| formula | symmetry | case | method | remark | result | measured |
|---|---|---|---|---|---|---|
| Pd2Au5Ag2 | C2/m, monoclinic | - | EAM (force field) | without LO-TO splitting | highest zone-center phonon 160 cm⁻¹ | - |
| La4CoSnBi | P2_1/m, monoclinic | neutral cobalt-on-tin antisite defect, 28-atom simulation cell | hybrid DFT (HSE06) | - | density of states within about 0.4 eV of the Fermi level 0.502 states/eV per atom | - |
| GdCo2Si2 | I4/mmm, tetragonal | neutral nitrogen interstitial, 40-atom simulation cell | DFT (PBEsol) | - | density of states within about 0.4 eV of the Fermi level 0.611 states/eV per atom; spin polarisation near the Fermi level 1.46 %; net spin moment of the cell 0.846 μB; largest spin moment on one atom 7.031 μB | - |
| Rb2LaOsO6 | Fm-3m, cubic | - | hybrid DFT (HSE06) | doubtful: it includes the strain energy of another functional's geometry | formation energy -1.8 eV per atom | - |
| Ta2WMoS8 | Imm2 | - | DFT (LDA) | - | density of states within about 0.4 eV of the Fermi level 0.350 states/eV per atom | - |
| clinohedrite (CaH2ZnSiO5) | - | neutral oxygen interstitial, supercell size: 40 atoms, reference: pure elements | MACE-MPA-0 (machine-learned potential) | - | formation energy 1.3 eV | - |
| CaYPt2 | Fm-3m | (110) surface, 4.9 Å film | HSEsol | doubtful | density of states within about 0.2 eV of the Fermi level 0.510 states/eV per atom | - |
| Ti2Sn3S6Se4 | P3m1, trigonal | neutral sulfur-site vacancy (site 2 of 6), 45-atom simulation cell | HSE06+D3(BJ) | - | calculated widest gap near the Fermi level 0.254 eV; calculated gap between filled and empty levels 0.000 eV; largest spin moment on one atom 0.599 μB | - |
| Sc6SiS5 | C2/m | (010) surface, 11.0 Å film | EV93 | - | density of states within about 0.2 eV of the Fermi level 0.571 states/eV per atom | - |
| Na2LaRuO6 | I4/mmm | - | DFT (r2SCAN) | - | lattice constant a 5.951 Å; lattice constant c 8.419 Å; density 4.254 g/cm³; mean distance to the nearest neighbour 2.139 Å; mean distance from Na to its 12 nearest neighbours 2.985 Å | - |
| SrBiO2Cl | P21/m | (010) surface, 4.2 Å film | DFT (LDA) | doubtful: it includes the strain energy of another functional's geometry | surface energy 0.6 J/m² | - |
| Zr4Co | Ibam | (010) surface, 18.9 Å film | hybrid DFT (HSE06) | - | calculated band gap 0.0 eV | - |
| K2Ag2ZrS4 | C2, monoclinic | - | DFT (r2SCAN) | - | calculated widest gap near the Fermi level 2.380 eV; calculated gap between filled and empty levels 2.380 eV | - |
| (001)-oriented Pb2RuBiO6 surface | P2_1/c, monoclinic | 16.6 Å thick | r2SCAN+rVV10 | not the ground state | electron affinity 4.1 eV | - |
| Heusler NbNi2Sn | - | neutral tin-on-niobium antisite defect, 32-atom simulation cell | HISS | doubtful | density of states within about 0.4 eV of the Fermi level 0.325 states/eV per atom | - |
| SrCoGe2O6 | C2/c | (001) surface, 10.5 Å film | DFT (PBEsol) | doubtful: the result may have an error that comes from the set-up or the analysis | largest spin moment on one atom 2.518 μB | - |
| (100)-oriented FeNi5Ga2 surface | I4/mmm, tetragonal | 3.7 Å thick | DFT (r2SCAN) | - | magnetic moment 0.7 μB per atom | - |
| (110)-oriented CrB-type HfAl surface | Cmcm, orthorhombic | 9.3 Å thick | vdW-DF-cx | - | density of states within about 0.2 eV of the Fermi level 0.944 states/eV per atom | - |
| Rh3Sn | I4/mmm, tetragonal | cadmium substitutional on tin, sublattice concentration 1/8 | PET-OMat-S (machine-learned potential) | - | substitution energy 1.1 eV | - |
| Ta4Mo | I4/m | (100) surface, 7.3 Å film | PBEsol+DMFT | - | largest lasting moment of a d shell in the paramagnet 0.155 μB; largest instantaneous moment of a d shell 1.787 μB; mass enhancement of the quasiparticles 1.043 | - |
| Zr5C2N3 | I4/mmm, tetragonal | neutral nitrogen-site vacancy (site 1 of 2), supercell size: 50 atoms, reference: pure elements | r2SCAN+rVV10 | - | formation energy 3.8 eV | - |
| (11-20)-oriented InAl3P2Sb2 surface | P3m1, trigonal | 10.4 Å thick | hybrid DFT (HSE06) | - | surface energy 0.5 J/m² | - |
| double perovskite MgLa2RhO6 | - | - | DFT (PBEsol) | - | volume 12 Å³ per atom | volume 12.37 Å³/atom (diffraction) |
| PtAl4Si | R-3m, rhombohedral | neutral silicon interstitial, supercell size: 24 atoms, reference: pure elements | r2SCAN+SOC | doubtful | formation energy 1.9 eV | - |